PBE run on monoclinic VTaO5 in #6, at 3 GPa finished: calculated lowest direct bandgap = 1.394 eV
HSE06@PBE run on rhombohedral Be2KBO3F2 in #155, -1.6% uniaxial strain along [11-20] finished: calculated lowest direct bandgap = 7.962 eV; vs measured: unstrained Be2KBO3F2 (R32): optical gap 8.43 eV (UV absorption edge)
SCAN run on trigonal ordered In0.25Ga0.75N in #156 finished: calculated lowest direct bandgap = 0.604 eV; vs measured: In0.25Ga0.75N (alloy, P63mc): band gap 2.55 eV (film, 105 nm, 295 K, optical transmission)
SCAN run on tetragonal NbGaPb2O6 in #123, +1% biaxial strain in the (100) plane, other dimensions held finished: calculated lowest direct bandgap = 1.636 eV
LDA run on CaTiO3 in Imma finished: calculated lowest direct bandgap = 2.230 eV; vs measured: CaTiO3 (orthorhombic perovskite, Pnma): smallest direct gap 3.5 eV (Gamma-Gamma, approximate)
PBE run on zinc blende BP in #216, +2.4% biaxial strain in the (001) plane, other dimensions held finished: calculated lowest direct bandgap = 3.093 eV; vs measured: BP (F-43m): smallest direct gap 4.25 eV (film, photo- and electroreflectance)
LDA run on monoclinic ordered InBr0.5I0.5 in #8, +1% biaxial strain in the (001) plane finished: calculated lowest direct bandgap = 0.627 eV
LDA run on trigonal ordered Mg0.5Cd0.5Te in #156, +3% uniaxial strain along [11-20], other dimensions held finished: calculated lowest direct bandgap = 1.131 eV
GW (G0W0 from PBEsol) run on trigonal HgCd2F6 in #164 finished: calculated lowest direct bandgap = 3.988 eV
HSEsol run on monoclinic K2SiO3 in #15 finished: calculated lowest direct bandgap = 4.229 eV
PBE+D3(BJ) run on monoclinic ZrI4 in #15, -1.5% biaxial strain in the (001) plane finished: calculated lowest direct bandgap = 1.663 eV
PBEsol run on cubic ordered BaHf0.5Ti0.5O3 in #225 finished: calculated lowest direct bandgap = 2.221 eV
HSE06@PBE run on monoclinic Zr2PbBaO6 in #8, -2.25% biaxial strain in the (100) plane finished: calculated lowest direct bandgap = 5.380 eV
SCAN run on cubic BSb finished: calculated lowest direct bandgap = 2.719 eV
HSE06 run on zinc-blende CuCl in F-43m finished: calculated lowest direct bandgap = 2.348 eV; vs measured: band gap 3.39 eV (2 K)
PBE run on NaCl-type LiBr, +1.8% shear strain between [001] and [110] finished: calculated lowest direct bandgap = 4.858 eV; vs measured: unstrained LiBr (rock salt, Fm-3m): band gap 7.6 eV (mostly low-temperature values)
HSE06@PBE run on Hf2S3O in P21, -1.6% biaxial strain in the (100) plane finished: calculated lowest direct bandgap = 2.567 eV
SCAN run on orthorhombic ordered Sn0.5Ge0.25Si0.25O2 in #35, -1.5% biaxial strain in the (010) plane finished: calculated lowest direct bandgap = 2.042 eV
PBE0@PBE run on Ge5SiN8 in I-4, +1.2% biaxial strain in the (001) plane finished: calculated lowest direct bandgap = 4.390 eV
HSE06 run on tetragonal SnTiSr2O6 in #87, at 8 GPa finished: calculated lowest direct bandgap = 4.858 eV
PBEsol run on cubic ordered Sc0.25Al0.75N in #221, +2% uniaxial strain along [110] finished: calculated lowest direct bandgap = 1.817 eV
LDA run on rhombohedral ordered Sn0.5Ge0.5Sb2Te4 in #166, +0.8% uniaxial strain along [11-20] finished: calculated lowest direct bandgap = 0.160 eV
PBE run on HfTiO4 in Pc finished: calculated lowest direct bandgap = 3.353 eV
HSE06 run on trigonal AlGaInN3 in #156 finished: calculated lowest direct bandgap = 1.815 eV
r2SCAN run on Hf2S3Se in P3m1 finished: calculated lowest direct bandgap = 1.106 eV
HSE06 run on rhombohedral ordered PbS0.5Se0.5 in #166 finished: calculated lowest direct bandgap = 0.895 eV; vs measured: PbS0.5Se0.5 (alloy, Fm-3m): band gap 0.33 eV (300 K)
r2SCAN run on rhombohedral GaBAs2 in #160 finished: calculated lowest direct bandgap = 0.617 eV
GW (G0W0 from PBE) run on cubic AlP in #216, on the lattice of AlAs finished: calculated lowest direct bandgap = 2.966 eV; vs measured: unstrained AlP (zincblende, F-43m): smallest direct gap 3.62 eV (298 K)
LDA run on rhombohedral WSTe in #160 finished: calculated lowest direct bandgap = 1.636 eV
HSE06@PBE run on monoclinic Ta2LuLaO8 in #5, -1% biaxial strain in the (001) plane finished: calculated lowest direct bandgap = 5.980 eV
PBE0 run on MgScAlO4 in Aem2, at 6 GPa finished: calculated lowest direct bandgap = 5.889 eV
r2SCAN run on monoclinic ordered CuCl0.25I0.75 in #8, at 0.5 GPa finished: calculated lowest direct bandgap = 1.253 eV